First-principles data

At the r2SCAN level, ZnAlInO₄ (Imma) shows a volume of 11.1 Å³ per atom.
At the LDA level, titanium dioxide(B) (C2/m) shows a formation energy of -3.39 eV per atom. Measurements on TiO2 (rutile, P42/mnm) find a formation enthalpy of -945 kJ/mol (298.15 K).
At the PET-OMAD-S (machine-learned potential) level, HgBiP (P3m1) shows a bulk modulus of 38 GPa.
According to HSE06, chalcopyrite silver indium telluride ((100) in-plane biaxial strain of -2.4%) has a theoretical band gap of 0.99 eV. When unstrained AgInTe2 (I-42d) is measured, the band gap is 1.04 eV.
According to HISS, Cd₂Al (Cmmm) has a lowest optical phonon at the zone centre (negative if imaginary) of 52.25 cm⁻¹.
At the PET-MAD-S 1.6 (machine-learned potential) level, Nb₂Ni₃Co (R3̄m) (under 5 GPa) (remark: without LO-TO splitting) shows a highest zone-center phonon frequency of 391 cm⁻¹.
According to rVV10, VSnS₂Se₂ (P3̄m1) ((0001) in-plane biaxial strain of +2%) has a lattice constant a of 3.691 Å, a lattice constant c of 11.60 Å, a density of 4.752 g/cm³, a mean distance to the nearest neighbour of 2.595 Å, a shortest distance from S to its first shell of neighbours of 2.612 Å and a longest distance from S to its first shell of neighbours of 2.612 Å.
At the PBEsol level, HfNbPtSe₆ (P3m1) (remark: doubtful: it includes the strain energy of another functional's geometry) shows a formation energy of -0.82 eV per atom.